Computed values

When the (110) surface plane of sphalerite (SZn) (5.7 Å film) is calculated with PET-MAD-S 1.6 (machine-learned potential), the surface energy is 0.59 J/m².
We ran PET-MAD-S 1.6 (machine-learned potential) on Ge₃N₈Si₂Sn (space group Pm) and found that its energy of formation is -0.42 eV per atom.
We ran PBE+D3(BJ) on a free-standing 2D crystal of Pt₃SSe₅ (space group P31m) (3 layers) (remark: doubtful) and found that its work function is 4.91 eV.
When the (001) surface of Pt2Ni3 (space group C2/m) (12.6 Å film) is calculated with DFT (PBE), the net moment is 0.59 μB per atom.
When a Cl substitutional on Se in In₂SSe (space group P6̄m2) (1 in 8) is calculated with PBE+D3(BJ), the lattice constant a is 3.944 Å, the lattice constant c is 16.49 Å, the mean distance from the doped site to its 3 nearest neighbours is 2.737 Å and the change in volume per atom is -0.058 %.
We ran rev-vdW-DF2 on rock-salt LaSb(001) (space group Fm3̄m) (19.6 Å film) (remark: doubtful) and found that its density of states within about 0.2 eV of the Fermi level is 0.103 states/eV per atom.
When the (010) surface of PdNiSi2 (space group Pmc21) (5.8 Å film) is calculated with DFT (r2SCAN), the density of states within about 0.2 eV of the Fermi level is 0.519 states/eV per atom.
We ran r2SCAN+D3(BJ) on a Bi substitutional on Se in S₃SeSnTi (space group P3m1) (1 in 4) and found that its lattice constant a is 3.572 Å, its lattice constant c is 12.25 Å, its mean distance from the doped site to its 3 nearest neighbours is 2.973 Å and its change in volume per atom is 2.373 %.
When BiCuOSe(100) (space group P4/nmm) (7.8 Å film) is calculated with DFT (LDA), the computed band gap is 0.43 eV. When bulk BiCuOSe (ZrSiCuAs type, P4/nmm) is measured, the band gap is 0.82 eV.
When a (100) surface slab of Ba₄Sr (about 11 Å thick ({210} on the underlying cubic axes), with La for the outermost Ba) is calculated with PW91, the density of states within about 0.2 eV of the Fermi level is 1.730 states/eV per atom.
We ran PET-OMat-S (machine-learned potential) on a neutral W-on-Mo antisite (next to 5 Ge and 5 Si) in Ge₄Mo₃Si₄W (space group P4mm) (24-atom cell, from the pure elements) and found that its defect formation energy is 0.52 eV.
When a neutral I monovacancy in ClCsITl (space group P4mm) (32-atom cell) is calculated with DFT (r2SCAN) (remark: doubtful), the net spin moment of the cell is 0.500 μB and the largest spin moment on one atom is 0.022 μB.
We ran DFT (r2SCAN) on Pb substituting for Sb in AuSb2 (space group Pa-3) (1 in 16) and found that its lattice constant a is 6.741 Å, its mean distance from the doped site to its 4 nearest neighbours is 2.901 Å and its change in volume per atom is 0.447 %.
We ran DFT (PBEsol) on the (10-10) surface of Al5GaN6 (space group P31m) (9.4 Å film) and found that its electron affinity is 3.08 eV.
When PtRh (space group R3̄m) is calculated with DFT (PBEsol), the density of states within about 0.2 eV of the Fermi level is 1.660 states/eV per atom and the mean Fermi velocity is 4.329 10⁵ m/s.
When a (001) surface slab of SbTh (about 13 Å thick) is calculated with DFT (PBEsol), the lattice constant a is 4.451 Å, the mean distance to the nearest neighbour is 3.120 Å and the height between the outermost atoms is 9.968 Å.
We ran DFT (LDA) on Co₃Hf₆NiSi₆ (space group Cm) (remark: doubtful: it includes the strain energy of another functional's geometry) and found that its energy of formation is -0.93 eV per atom.
We ran SevenNet-l3i5+D3(BJ) (machine-learned potential) on β-Si3N4 (space group P63/m) and found that its volume is 10.4 Å³ per atom. Experimentally, it has a volume of 10.40 Å³/atom (295 K, diffraction).
We ran MACE-MPA-0+D3(BJ) (machine-learned potential) on a neutral O monovacancy (next to 1 Ge) in GeO₈SiSn₂ (space group I4̄) (24-atom cell, from the pure elements) and found that its defect formation energy is 3.82 eV.
When a neutral Si monovacancy (8-fold site) in C49 Si₂Ti (30-atom cell, Ti-rich) is calculated with DFT (PBE) (remark: doubtful: it includes the strain energy of another functional's geometry), the defect formation energy is 0.35 eV.
When akimotoite (MgO₃Si) is calculated with DFT (PBE), the energy of formation is -2.65 eV per atom. Measurements on it find a formation enthalpy of -1486.6 kJ/mol (ilmenite, 298 K).
When a Ni substitutional on Co in Co₂Cu (space group P3̄m1) (1 in 18) is calculated with DFT (PBEsol), the substitution energy is -0.02 eV.
When CdMgTe₂(112̄0) (space group R3m) (7.0 Å film) is calculated with PBE+D3, the computed smallest direct gap is 1.845 eV.
We ran r2SCAN+rVV10 on C₂LiMo(112̄0) (space group R3̄m) (9.2 Å film) and found that its work function is 4.65 eV.